Computed values

Q: What does LDA give for a (110)-oriented surface of Mn-Ni-Zn compound MnNiZn2 in P4/mmm (7.4 Å thin film)?
A: The computed VBM–CBM gap is 0.00 eV.

Q: What does PBE0@PBE give for Al4GeO8 in C2/m?
A: The computed VBM–CBM gap is 6.56 eV.

Q: What does LDA give for a (001)-oriented surface of Na-Hg compound NaHg in Cmcm (10.7 Å thin film)?
A: The computed VBM–CBM gap is 0.00 eV.

Task: estimate the PBEsol result for a (100)-oriented surface of Cs2PdI6 (cesium palladium iodide) in I4/mmm (4.4 Å thin film).
Answer: computed VBM–CBM gap 0.84 eV

Task: estimate the HSE06 result for a two-dimensional (2D) nanosheet of TiW3Te6S2.
Answer: computed VBM–CBM gap 0.00 eV

Task: estimate the PBE result for ScAl3Ga4O12 in R3.
Answer: computed VBM–CBM gap 4.10 eV

Experimentally, BaFe2As2 (phase not stated) has a band gap of 0 eV (a metal, no gap).
Q: What does r2SCAN give for tetragonal Ba122 in I4/mmm (remark: doubtful)?
A: The computed VBM–CBM gap is 0.00 eV.

Q: What does PBEsol give for a (001)-oriented surface of Ir-Co compound IrCo in C2/m (8.6 Å thin film)?
A: The computed VBM–CBM gap is 0.00 eV.

As measured, CaMoO4 (I41/a) has a band gap of 4.76 eV (single crystal, optical absorption edge).
Q: What does r2SCAN give for calcium molybdate (CaMoO4) in I41/a?
A: The computed VBM–CBM gap is 3.76 eV.

In the lab, ZrO2 (phase not stated) shows a band gap of 5.8 eV (indirect).
Q: What does PBE give for anatase-type zirconia?
A: The computed VBM–CBM gap is 3.92 eV.

Task: estimate the LDA result for a thin film exposing the (100) face of Ru-Co compound RuCo2 (thickness ≈ 9 Å, indexed as {10-12} in the underlying hexagonal cell, Rh substituted for the outermost Co).
Answer: computed VBM–CBM gap 0.00 eV

Task: estimate the vdW-DF-C09 result for the Ni-Cu-Zn compound NiCuZn2 in Pmmm.
Answer: computed VBM–CBM gap 0.00 eV

Task: estimate the vdW-DF-cx result for ZrTiTe4 (zirconium titanium telluride) in P2/m.
Answer: computed VBM–CBM gap 0.00 eV

When bulk BeTe (F-43m) is measured, the band gap is 2.8 eV.
Q: What does HSE06 give for the zincblende beryllium telluride(110) surface (9.9 Å thin film)?
A: The computed VBM–CBM gap is 2.24 eV.

Task: estimate the PBEsol result for CaAgZn in C2/m.
Answer: computed VBM–CBM gap 0.00 eV

Experiment gives bulk GaN (F-43m) a band gap of 3.28 eV.
Task: estimate the HSE06@PBE result for the zincblende gallium nitride(110) surface in F-43m (9.6 Å thin film).
Answer: computed VBM–CBM gap 2.62 eV